Computed values

AlCuC2O6 (#148) was studied in MACE-MPA-0 (machine-learned potential), where its enthalpy of formation equals -1.67 eV per atom. GaAlSb2 (R3m) (+1% biaxial strain in the (0001) plane) was studied in PBE+D3, where its atomic volume equals 30.1 A^3/atom. GaAlBi2 (P3m1) (-2.4% uniaxial strain along [0001], other dimensions held) was studied in GGA-PBEsol (remark: without LO-TO splitting), where its highest optical phonon frequency at Γ equals 291 cm-1. Within MACE-MPA-0 (machine-learned potential), InScO3 (#8) is found to have a polycrystalline shear modulus in the Voigt-Reuss-Hill approximation of 41.63 GPa and an E_Hill of 113.6 GPa. In experiments on unstrained Ni3Fe (Pm-3m), the volume is 11.14 Å³/atom (diffraction). Within EAM (force field), Ni3Fe (I4/mmm) (+2.4% biaxial strain in the (001) plane) is found to have an atomic volume of 10.6 A^3/atom. Within GGA-PBEsol, BiLi7O6 (#146) (at the lattice parameters of Li7NbO6) is found to have a ⟨d_NN⟩ of 1.873 Å and an average nearest-neighbor distance at the 6-coordinate Bi site of 2.093 Å. Within GGA-PBEsol, TaSbV2O10 (#75) (-0.8% (001) biaxial strain) (remark: doubtful) is found to have a reciprocal of the direction-averaged inverse hole effective mass of 2.062 m₀. Within GGA-PBE, HfTiO4 (Pc) is found to have an atomic volume of 11.0 A^3/atom. When unstrained AgAl (R-3m) is measured, the volume is 17.18 Å³/atom (diffraction). AgAl (Pm) (+1.5% biaxial strain in the (001) plane) was studied in PET-OMAD-S (machine-learned potential), where its atomic volume equals 16.3 A^3/atom. Within CHGNet 0.3.0 (machine-learned potential), Lu2BiLaO6 (#6) is found to have a frequency of the lowest Γ-point optical mode (negative values denote imaginary frequencies) of -41.91 cm-1. Within PBE+D3(BJ), Al2AsPO8 (#16) is found to have an atomic volume of 14.6 A^3/atom. Within GGA-PBEsol, Ag2GaAlS4 (I-4) (+0.8% biaxial strain in the (001) plane) is found to have a strain component in the direction normal to (001) of -1.182 %. H2TeO4 (metatelluric acid) (#19) (-1.5% (001) biaxial strain) was studied in r²SCAN+D3(BJ), where its a equals 4.576 Å, its cell parameter along the b axis equals 7.576 Å, its length of lattice vector c equals 8.734 Å, its ρ equals 4.247 g cm⁻³, its ⟨d_NN⟩ equals 1.322 Å and its min. H–1NN distance equals 0.986 Å. Within Stillinger-Weber (force field), ordered CdS0.25Te0.75 (#25) is found to have an atomic volume of 31.5 A^3/atom. Within MACE-MPA-0 (machine-learned potential), NiCuBaP2 (#119) is found to have a bulk modulus K of 72 GPa. Within r²SCAN, CoPbF5 (#14) is found to have a magnetic moment of 0.00 μ_B/atom. Within DFT-LDA, ordered KCl0.75Br0.25 (#47) (+2.4% (010) biaxial strain) is found to have a calculated direct band gap of 4.411 eV. Within r²SCAN, NbTaO5 (#1) (P1 chemical order, 33% hetero-pairs) (remark: doubtful: it includes the strain energy of another functional's geometry) is found to have an enthalpy of formation of -2.92 eV per atom. When Fe0.5Co0.5 (alloy) is measured, the ordered moment is 2.9 μB (for Fe, neutron diffraction). FeCo (#65) was studied in r²SCAN, where its density of states within about 0.2 eV of the Fermi energy equals 0.510 states/eV per atom, its ⟨v_F⟩ equals 5.620 10⁵ m/s, its spin polarization near the Fermi level equals -48.28 % and its largest local spin magnetic moment μ_spin equals 2.766 μ_B. Within GGA-PBE, PtBi4 (P4/nbm) is found to have an enthalpy of formation of -0.11 eV per atom. SnGeSi2O8 (#44) (-1% (001) biaxial strain) was studied in GGA-PBEsol, where its first-shell O bond distance (max.) equals 2.016 Å and its strain component in the direction normal to (001) equals 0.599 %. NbSSe (#156) (+0.8% (0001) biaxial strain) was studied in PBE+D3(BJ), where its atomic volume equals 19.5 A^3/atom. SiO2 (silica) (#46) (+0.8% (001) biaxial strain) was studied in PET-MAD-S 1.6 (machine-learned potential), where its strain energy equals 1.019 meV/atom and its avg. in-plane stress (+ = tension) equals 1.090 GPa. An ultrathin sheet of AsSbSTe2 (biaxially strained in plane by -1%) was studied in GGA-PBE, where its conduction band minimum below the vacuum level equals 3.99 eV. Within PBE+D3(BJ), Sb2SSeTe (R3m) (+1.5% biaxial strain in the (0001) plane) is found to have an atomic volume of 27.2 A^3/atom. When unstrained CuAl0.5Ga0.5O2 (alloy, R-3m) is measured, the band gap is 2.84 eV (optical absorption). AlGaCu2O4 (#164) (+1% (0001) biaxial strain) was studied in GW (G₀W₀@PBE), where its calculated energy gap equals 2.36 eV. Within SevenNet-l3i5 (machine-learned potential), SnIn2GeO6 (R3) is found to have a polycrystalline shear modulus in the Voigt-Reuss-Hill approximation of 43.50 GPa, an E_Hill of 116.9 GPa, a single-crystal elastic constant C11 of 213.6 GPa, a single-crystal elastic constant C12 of 113.0 GPa, a single-crystal elastic constant C13 of 88.80 GPa and a single-crystal elastic constant C33 of 145.7 GPa. Within DFT-LDA, MgGaAlO4 (Imma) (+2% biaxial strain in the (001) plane, other dimensions held) is found to have a calculated energy gap of 3.18 eV. In the lab, unstrained GaAs (F-43m) shows a volume of 22.59 Å³/atom (diffraction). GaAs (gallium arsenide) (-0.8% (001) biaxial strain) was studied in PW91, where its atomic volume equals 23.9 A^3/atom. Within DFT-LDA, Al4Cu15 (#123) (+4.5% (001) biaxial strain) is found to have a calculated energy gap of 0.00 eV. PdCoSi2 (#4) (-0.5% (001) biaxial strain) was studied in LAK, where its density of states within about 0.2 eV of the Fermi energy equals 0.411 states/eV per atom. Nb2CaBaO6 (#123) (-0.75% (110) biaxial strain) was studied in GGA-PBEsol, where its a equals 4.032 Å, its length of lattice vector c equals 7.995 Å, its ρ equals 5.868 g cm⁻³, its ⟨d_NN⟩ equals 2.158 Å, its min. Ca–1NN distance equals 2.777 Å and its first-shell Ca bond distance (max.) equals 2.872 Å.